{"compound": "hexagonal Sc3TcAl3Ge2", "space_group": "P-62m, #189", "method": "DFT (r2SCAN)", "formation energy [eV/atom]": -0.72}
{"compound": "orthorhombic LiNiRuGe", "space_group": "Pnma, #62", "method": "DFT-PBEsol", "density [g/cm³]": 8.46, "states at Fermi level [per eV per atom]": 0.39}
{"compound": "cubic Cs2PdCl6", "space_group": "Fm-3m, #225", "method": "r²SCAN+rVV10", "density-of-states mass of the electrons [mₑ]": 1.82, "electron mass in the lightest direction [mₑ]": 0.93, "electron mass in the heaviest direction [mₑ]": 0.93, "electrons' distance to the next band at their edge [eV]": 0.75, "density-of-states mass of the holes [mₑ]": 9.08, "hole mass in the lightest direction [mₑ]": 2.60}
{"compound": "rock-salt CsF", "method": "DD-RSH-CAM with spin-orbit coupling", "theoretical band gap [eV]": 10.76, "experiment": "band gap 9.9 eV"}
{"compound": "LaIr2Al", "space_group": "R-3m", "method": "anisotropic Eliashberg theory in PBEsol", "superconducting temperature by anisotropic Eliashberg theory [K]": 0.8}
{"compound": "Rb4NaBi2", "space_group": "R-3m", "method": "r²SCAN+rVV10", "frequency of ²⁰⁹Bi's highest NQR line [MHz]": 187.19}
{"compound": "orthorhombic Ba2Mg2GeN4", "space_group": "Ibam, #72", "system": "temperature: 300, bands: hse06, carriers: electrons, doping: 19", "method": "r²SCAN's bands fitted to HSE06's (with spin-orbit coupling)", "band gap of the bands used, in HSE06 with spin-orbit coupling [eV]": 2.91}
{"compound": "TaP", "space_group": "I41md", "method": "DFT (r2SCAN)", "remark": "only rough, in a semimetal", "ratio of the second-greatest to the greatest of the three principal plasma energies": 1}